Computed values

MnF₂ in Pbcn
functional: r²SCAN+U
formation energy: -3.0 eV atom⁻¹
observed: MnF2 (P42/mnm): formation enthalpy = -189 kcal/mol (single crystal, 298 K)

CuAg2In2 in C2/c
functional: r2SCAN
formation energy: 0.0 eV atom⁻¹

Cs₂PdAs₂ in Cmcm
functional: r²SCAN+rVV10
formation energy: -0.7 eV atom⁻¹

Ag2PdO2 in C2/m
functional: r2SCAN
formation energy: -0.3 eV atom⁻¹

ErFeC₂ in Amm2
functional: r2SCAN
formation energy: -0.3 eV atom⁻¹

FeCo₄Ga₃ in R3̄m
functional: r2SCAN
formation energy: -0.2 eV atom⁻¹

GdErCl₆ in C2
functional: r²SCAN+rVV10
formation energy: -2.7 eV atom⁻¹

TiTaNb4 in C2/m
functional: r2SCAN
formation energy: 0.0 eV atom⁻¹

In2S3 in Imm2
functional: r²SCAN+rVV10
formation energy: -0.7 eV atom⁻¹
observed: In2S3 (I41/amd): formation enthalpy = -360 kJ/mol (298 K, thermochemical tables)

Cs2CuPuBr6 in C2/m
functional: r²SCAN+U
formation energy: -1.7 eV atom⁻¹

C₇H₁₄INaO₆ in C222₁
functional: r²SCAN+rVV10
formation energy: -0.6 eV atom⁻¹

Rb2K3PuO6 in C2/m
functional: r2SCAN
formation energy: -2.1 eV atom⁻¹

NdPmO₂S in P3m1
functional: r2SCAN
formation energy: -3.4 eV atom⁻¹

CaZn₂Sn₂ in P2₁/m
functional: r2SCAN
formation energy: -0.3 eV atom⁻¹

Pd₆BiSe in R3̄m
functional: r2SCAN
formation energy: -0.1 eV atom⁻¹

In₃BiSe in P2₁/m
functional: r²SCAN+rVV10
formation energy: -0.2 eV atom⁻¹

GdRuGe in Pnma
functional: r2SCAN
formation energy: -0.7 eV atom⁻¹

La4Ge2SeS in P2/m
functional: r²SCAN+rVV10
formation energy: -1.7 eV atom⁻¹

Ti₈NiRh₃ in P4/mmm
functional: r2SCAN
formation energy: -0.6 eV atom⁻¹

LiMnGeO4 in Imma
functional: r²SCAN+U
formation energy: -2.1 eV atom⁻¹

Y₂MgNi₃Ge₄ in P4̄m2
functional: r2SCAN
formation energy: -0.7 eV atom⁻¹

Fe3Si in P63/mmc
functional: r2SCAN
formation energy: -0.2 eV atom⁻¹
observed: Fe3Si (Fm-3m): formation enthalpy = -93.8 kJ/mol (298 K)

Cs₂CeI₆ in Fm3̄m
functional: r²SCAN+rVV10
formation energy: -1.6 eV atom⁻¹

Na₂CaBiH in P4/mmm
functional: r2SCAN
formation energy: -0.6 eV atom⁻¹

Fe₇Ni₅ in Cmmm
functional: r2SCAN
formation energy: 0.0 eV atom⁻¹

La₆Ge₂AsTe₃ in C2/m
functional: r²SCAN+rVV10
formation energy: -1.6 eV atom⁻¹

HfNb₃C₂As₂ in P3m1
functional: r2SCAN
formation energy: -0.9 eV atom⁻¹

CoBO3 in R-3c
functional: r²SCAN+U
formation energy: -1.9 eV atom⁻¹

Tl₃CrSe₃ in P2₁/m
functional: r²SCAN+rVV10
formation energy: -0.6 eV atom⁻¹

Ba₄RhAg in C2/c
functional: r²SCAN+rVV10
formation energy: -0.2 eV atom⁻¹

C₂₆H₄₂Cl₄N₄O in P1
functional: r²SCAN+rVV10
formation energy: -0.2 eV atom⁻¹

La₃AgIn₂ in P4/mmm
functional: r2SCAN
formation energy: -0.5 eV atom⁻¹